First-principles data

According to DFT-PBEsol, MgZnGeO4 [Imma] (-1% uniaxial strain along [100]) has a calculated band gap of 1.82 eV.
At the HSE06@PBE level, Cd2ZnS3 [I-4m2] (-3% biaxial strain in the (001) plane) shows a calculated band gap of 2.17 eV.
According to PBE+D3(BJ), MoNbSe3S [P3m1, no. 156] (-3% (0001) biaxial strain) has a calculated band gap of 0.00 eV.
At the HSE06@PBE level, a 2D sheet of Bi2Se2Te (biaxially strained in plane by -1%) shows a calculated band gap of 1.68 eV.
According to optB86b-vdW, AlGaSc2 [Cmmm, no. 65] (+1.6% (100) biaxial strain) has a calculated band gap of 0.00 eV.
At the revPBE level, BaNi2P2 [I4/mmm] (on the lattice of BaIr2P2) shows a calculated band gap of 0.00 eV. Experimentally, unstrained BaNi2P2 (I4/mmm) has a band gap of 0 eV (a metal, no gap).
According to LDA (VWN), cubic Laves phase Ir2Y (-1% (001) biaxial strain) has a calculated band gap of 0.00 eV. Experimentally, unstrained Ir2Y (Fd-3m) has a band gap of 0 eV (a metal, no gap).
According to DFT (r2SCAN), maricite NaMnPO4 [Pnma] (-1.5% biaxial strain in the (100) plane, other dimensions held) (remark: not the ground state) has a calculated band gap of 2.99 eV. Experiment gives unstrained NaMnPO4 (Pnma) a band gap of 5.18 eV (powder, UV-vis absorption).
According to DFT (r2SCAN), TaNb3C3Si [P3m1, no. 156] has a calculated band gap of 0.00 eV.
According to DFT (r2SCAN), ZnCuO2 [P4/mmm, no. 123] has a calculated band gap of 0.00 eV.
At the optB88-vdW level, Pb2SSe [P4/mmm, no. 123] shows a calculated band gap of 0.52 eV. In the lab, PbS0.5Se0.5 (alloy, Fm-3m) shows a band gap of 0.33 eV (300 K).
At the PBE+D3(BJ) level, HfSSe [P3m1, no. 156] (under 0.5 GPa pressure) shows a calculated band gap of 0.51 eV.
According to hybrid DFT (HSE06), 3C-SiC [F-43m] (+2% biaxial strain in the (111) plane, other dimensions held) has a calculated band gap of 2.28 eV. In experiments on unstrained SiC (3C, F-43m), the band gap is 2.36 eV (298 K).
At the hybrid DFT (HSE06) level, SrTiO3 [P4mm] shows a calculated band gap of 3.24 eV. As measured, SrTiO3 (cubic perovskite, Pm-3m) has a band gap of 3.25 eV.
At the DFT-PBE level, RuNi7 [Im-3m, no. 229] (with the lattice vectors of Fe7Ru) shows a calculated band gap of 0.00 eV.
According to r²SCANh, delafossite ScCuO2 [R-3m] (at 3 GPa) has a calculated band gap of 3.30 eV. Experiment gives ScCuO2 (3-layer polytype, R-3m) at ambient pressure an optical gap of 3.88 eV (powder, UV-vis absorption spectra).